r²SCAN gives Mn2FeAl3 in P4/mmm an enthalpy of formation of -0.28 eV atom⁻¹. r²SCAN gives tetragonal KIF4 (potassium tetrafluoroiodate) in I4/mcm an enthalpy of formation of -2.04 eV atom⁻¹. PBEsol+DMFT at 600 K with a fixed double counting, paramagnetic gives KAu4Sn6 in Fddd a band gap of the paramagnetic state from DMFT of 0.0 eV, a DMFT mass enhancement 1/Z of 1.00, a Sommerfeld coefficient γ per formula unit from DMFT of 9.0 mJ/(mol K²), a largest instantaneous local magnetic moment along one axis from DMFT of 0.49 Bohr magnetons and a largest PM-state long-lived site magnetic moment along one axis calculated with DMFT of 0.00 Bohr magnetons. r2SCAN+rVV10 gives tetragonal MgMnTe2 (magnesium manganese telluride) in P-4m2 a magnetic moment per atom of 0.00 Bohr magnetons per atom. r²SCAN predicts that tetragonal K-Mg-Bi compound KMgBi in P4/nmm has a B0 of 22 GPa. HSE gives half-Heusler yttrium palladium bismuthide a calculated bandgap energy of 0.31 eV. As measured, it has a band gap of 0.1 eV (4.6 K, scanning tunnelling spectroscopy). r2SCAN+rVV10 gives trigonal Sr2Bi2Te5 (strontium bismuth telluride) in P-3m1 a cell volume per atom of 36.0 Å^3/atom. r²SCAN predicts that tetragonal Sr2H2ICl in P4mm has a magnetic moment per atom of 0.00 Bohr magnetons per atom. HSEsol predicts that orthorhombic Cs-Au-Pb compound Cs3AuPb4 in Pmmn has an enthalpy of formation of -0.31 eV atom⁻¹. r²SCAN predicts that orthorhombic AlSI in Pca2_1 has a magnetic moment per atom of 0.00 Bohr magnetons per atom. PBEsol+DMFT at 600 K predicts that orthorhombic Sr2GdCu3O7 (strontium gadolinium copper oxide) in Pmmm has a DMFT magnetic-ion character of the band-edge states (lesser of the two edge values, 0 if there is no gap or a broad band defines it) of 0.00 %. r²SCAN predicts that tetragonal CaLaAlO4 (calcium lanthanum aluminum oxide) in I4mm has an enthalpy of formation of -3.47 eV atom⁻¹. r²SCAN gives the (11-20) facet of trigonal Fe5Ge (iron germanide) in P-3m1 a WF of 4.70 eV. r²SCAN gives the (102) facet of tetragonal AgCd2AlSe4 (silver cadmium aluminum selenide) in I-42m a specific surface energy of 0.41 J/m2. r²SCAN gives Fe3Rh4Ge in P4/mmm a cell volume per atom of 13.3 Å^3/atom. r2SCAN+U gives pyrochlore Lu2Mn2O7 a B0 of 216 GPa. PBE0 gives Sr5(BO3)3Br in C2221 an enthalpy of formation of -2.91 eV atom⁻¹. HSE gives orthorhombic Sr2CaO3 (strontium calcium oxide) in Fddd a calculated bandgap energy of 4.89 eV. r²SCAN predicts that hexagonal Y3Sc2Sb3 (yttrium scandium antimonide) in P6_3/mcm has a cell volume per atom of 25.6 Å^3/atom. r²SCAN gives the (110) facet of tetragonal Rh-Pd compound Rh8Pd in I4/mmm a specific surface energy of 2.43 J/m2. PBEsol+DMFT at 600 K with a fixed double counting predicts that monoclinic Mn3Al4Si2 (manganese aluminum silicide) in C2 has a DMFT magnetic-ion character of the band-edge states (lesser of the two edge values, 0 if there is no gap or a broad band defines it) of 0.00 % and a mean persistent Mn moment (DMFT) of 0.60 Bohr magnetons. HSE predicts that Fe2O3 in Ia-3 has a magnetic moment per atom of 0.00 Bohr magnetons per atom. In the lab, Fe2O3 (γ (maghemite)) shows a saturation moment per atom of 0.478 μB (0 K). r²SCAN predicts that monoclinic FePSe in P2_1/c has a modulus of rigidity (G) of 126 GPa and a Young's modulus E of 293 GPa. r²SCAN predicts that NaDy3S4 in Pm-3m has a D_calc of 6.31 g/cm³, an energy above the convex hull of competing phases of -2 meV atom⁻¹ and a total DOS at the Fermi energy of 0.20 per eV per atom.